Simulation summary

At the HSE06+D3(BJ) level, a substitutional cadmium impurity at the indium site (Cd$_\text{In}$) (site 3 of 3) in triclinic ordered In$_{0.75}$Ga$_{0.25}$Se (No. 2) (1/12 substitution) (remark: doubtful) shows a net magnetic moment of the simulation cell (spin only) of 0.500 μ_B and a highest spin moment of any atom of 0.060 μ_B.
At the GGA-PBEsol level, a substitutional antimony impurity at the sulfur site (Sb$_\text{S}$) (site 3 of 3) in monoclinic AgCsTeS$_3$ (No. 14) (1/12 substitution) (remark: doubtful) shows a net magnetic moment of the simulation cell (spin only) of 0.127 μ_B and a highest spin moment of any atom of 0.034 μ_B.
At the rMS-RPBEl level, a 2D sheet of tetragonal OsO$_2$Cl$_2$ (No. 139) (2 monolayers) (remark: doubtful) shows a density of states N(E) averaged over approximately E$_F$ ± 0.2 eV of 0.937 states/eV per atom and a highest spin moment of any atom of 0.000 μ_B.
At the LDA level, a substitutional silicon impurity at the tin site (Si$_\text{Sn}$) (site 2 of 2) in cubic SnF$_3$ (No. 225) (1/8 substitution) (remark: doubtful: it includes the strain energy of another functional's geometry) shows a substitution energy E$_{sub}$ of 0.88 eV.
At the HSE level, the (100) facet of tetragonal HfS (No. 109) (11.8 Å thick film) shows a theoretical direct band gap of 0.328 eV.
At the r²SCAN level, the (101) facet of tetragonal RhTi$_5$Sb$_2$ (No. 140) (6.9 Å thick film) shows a work function φ of 3.82 eV.
According to PET-OMat-S (machine-learned potential), a 2D sheet of orthorhombic CrInS$_3$ (No. 36) (1-layer) (remark: doubtful: it includes the strain energy of another functional's geometry) has an E$_{form}$ of -0.57 eV/atom.
According to GGA-PBEsol, tetragonal Ni$_3$PdPtFe$_5$ (No. 99) has a mean atomic volume of 11.9 A^3/atom.
At the PET-OMat-S (machine-learned potential) level, a substitutional tellurium impurity at the antimony site (Te$_\text{Sb}$) (site 3 of 3) in orthorhombic Ga$_3$PSb$_2$ (No. 25) (1/8 substitution) shows a substitution energy E$_{sub}$ of -0.12 eV.
According to HSE, the (010) facet of monoclinic Sc$_3$SbSe$_2$ (No. 15) (5.9 Å thick film) has a density of states N(E) averaged over approximately E$_F$ ± 0.2 eV of 0.342 states/eV per atom.
According to HSE, the (100) facet of orthorhombic Ti$_5$Si (No. 65) (3.9 Å thick film) has a theoretical E$_g$ of 0.00 eV.
At the GGA-PBEsol level, the neutral lithium self-interstitial (Li$_\text{i}$) in monoclinic MnLi$_2$TeO$_6$ (No. 5) (pure-element reservoirs, 30-atom supercell) shows a formation enthalpy of -2.68 eV.
At the HSE level, orthorhombic LaO$_2$ (No. 38) shows a theoretical direct band gap of 4.697 eV.
At the HSE level, the (001) surface of GaP (P42/mnm) (5.8 Å film) shows a mean nearest-neighbour (NN) spacing of 2.335 angstrom, a film thickness t from the outermost nuclear positions of 4.203 angstrom and a separation of the closest pair of atoms of 2.327 angstrom.
According to r2SCAN+D3(BJ), orthorhombic HoSI (No. 59) has a mean atomic volume of 33.9 A^3/atom.
At the PET-OMat-S (machine-learned potential) level, a neutral Zr vacancy (3-fold site) in Zr3InN2 (P63/mmc) (36-atom cell, from the pure elements) shows a formation enthalpy of 2.43 eV.
According to HSE, a 2D sheet of monoclinic ReTl$_2$Br$_6$ (No. 12) (1-layer) (remark: not the ground state) has a total magnetic moment per atom of 0.33 μ_B/atom.
According to r²SCAN, the (10$\bar{1}$1) facet of rhombohedral Al$_2$ZnLa$_4$ (No. 166) (13.4 Å thick film) has a mean nearest-neighbour (NN) spacing of 3.151 angstrom, a film thickness t from the outermost nuclear positions of 12.22 angstrom and a separation of the closest pair of atoms of 3.065 angstrom.
At the HSE level, orthorhombic Ag$_2$AsSe$_3$ (No. 44) shows a density of states N(E) averaged over approximately E$_F$ ± 0.2 eV of 0.213 states/eV per atom.
At the GGA-PBEsol level, the (110) surface of Ta2VFe (Fm-3m) (10.8 Å film) shows a density of states N(E) averaged over approximately E$_F$ ± 0.2 eV of 1.215 states/eV per atom.
At the r²SCAN level, tetragonal Cu$_9$Ag (No. 123) shows a mean atomic volume of 12.1 A^3/atom.
According to HSE, tetragonal RhIr$_4$Mo$_5$ (No. 123) has a density of states N(E) averaged over approximately E$_F$ ± 0.2 eV of 0.378 states/eV per atom.
According to r²SCAN, Hg substituting for Al in delafossite CuAlO2 (R-3m) (1 in 7) has a lattice parameter a of 2.941 angstrom, a cell length c of 16.95 angstrom, a mean distance between the dopant and its 6 nearest neighbours of 2.267 angstrom and a lattice volume change on a per-atom basis of 6.912 %.
At the r²SCAN level, the (010) surface of CrPdAs (Pnma) (5.7 Å film) shows a density of states N(E) averaged over approximately E$_F$ ± 0.2 eV of 0.620 states/eV per atom, a spin polarisation of the electronic states near the Fermi level of 4.46 % and a highest spin moment of any atom of 3.682 μ_B.
At the r2SCAN+D4 level, a substitutional carbon impurity at the nitrogen site (C$_\text{N}$) (next to 2 Ga and 2 In) in orthorhombic ordered In$_{0.25}$Ga$_{0.75}$N (No. 25) (1/16 substitution) shows a substitution energy E$_{sub}$ of 3.29 eV.
According to GGA-PBEsol, a neutral Hf-on-Mg antisite (site 1 of 2) in Mg3Hf2TaN6 (C2/m) (36-atom cell, from the pure elements) has a formation enthalpy of -1.62 eV.
According to HSE, Ge substituting for Si in NiSiP2 (P3m1) (1 in 9) (remark: doubtful: this method may have relaxed the cell to another structure than the given one) has a density of states N(E) averaged over approximately E$_F$ ± 0.4 eV of 0.196 states/eV per atom.
According to MACE-MPA-0 (machine-learned potential), Ga substituting for Si in ZnSiO3 (Ibam) (1 in 12) has a substitution energy E$_{sub}$ of 4.37 eV.
According to HSE, a neutral nitrogen vacancy (V$_\text{N}$) (site 2 of 3) in monoclinic AlB$_3$N$_3$As (No. 6) (pure-element reservoirs, 32-atom supercell) (remark: doubtful: it includes the strain energy of another functional's geometry) has a formation enthalpy of 3.35 eV.
According to r²SCAN, the (110) facet of tetragonal CoNbTi$_2$ (No. 123) (4.2 Å thick film) has a work function φ of 4.17 eV.
At the r2SCAN+D4 level, the (10$\bar{1}$0) facet of wurtzite BP (16.5 Å thick film) shows a theoretical direct band gap of 1.605 eV. As measured, BP (F-43m) has a smallest direct gap of 4.25 eV (film, photo- and electroreflectance).
According to r2SCAN+D3(BJ), a 2D sheet of 1T-TaTe$_2$ (No. 164) (1-layer) has a mean nearest-neighbour (NN) spacing of 2.792 angstrom, a thickness between the outermost atoms of 3.598 angstrom and a lattice parameter a of 3.697 angstrom.